tetragonal In$_2$GaAlP$_4$ (space group I$\bar{4}$)
functional: r²SCAN
ε$_s$: 12

CsCl-type KH (space group Pm-3m), +2.4% biaxial strain in the (001) plane, other dimensions held
functional: r²SCAN
ε$_s$: 12

tetragonal FrRb$_3$Se$_2$ (space group P$\bar{4}$m2)
functional: PBEsol
ε$_s$: 7

K2NiF4-type dicalcium silicate, +1.6% uniaxial deformation along [110]
functional: r²SCAN
ε$_s$: 16

orthorhombic In$_2$TeS (space group Pmn2$_1$), +1% uniaxial deformation along [001]
functional: PBEsol
remark: doubtful: it relaxed to a cell whose proportions differ from the given one's by over 8%
ε$_s$: 26

Ba2CN2Br2 (space group C2/m)
functional: r²SCAN
ε$_s$: 8

monoclinic NaCd$_2$GaSe$_3$S (space group Cm)
functional: PBEsol
remark: doubtful
ε$_s$: 10

rhombohedral NaBiSe$_2$ (space group R$\bar{3}$m)
functional: PBEsol
remark: doubtful
ε$_s$: 38

Ag2CuTaTe4 (space group #111), under 1.5 GPa pressure
functional: r²SCAN
ε$_s$: 8

Al3BN4 (space group P-43m), at 6 GPa
functional: LDA
ε$_s$: 9

KAsF4 (space group C2), +1.5% biaxial strain in the (001) plane, other dimensions held
functional: PBEsol
ε$_s$: 8

Na6OTe2 (space group P-3m1)
functional: PBEsol
ε$_s$: 13

triclinic CsSnTeS$_2$ (space group P1)
functional: r²SCAN
ε$_s$: 9

3R-copper aluminum oxide
functional: r²SCAN
ε$_s$: 9
observed: static permittivity = 9.3 (single crystal, in the basal plane, infrared reflectance and fringe fit)

monoclinic Be$_2$Zn$_2$TeSe$_3$ (space group Pm), biaxially strained by +1% in the (100) plane
functional: PBEsol
ε$_s$: 10

cubic LiScNiGe (space group F$\bar{4}$3m)
functional: PBEsol
remark: doubtful
ε$_s$: 28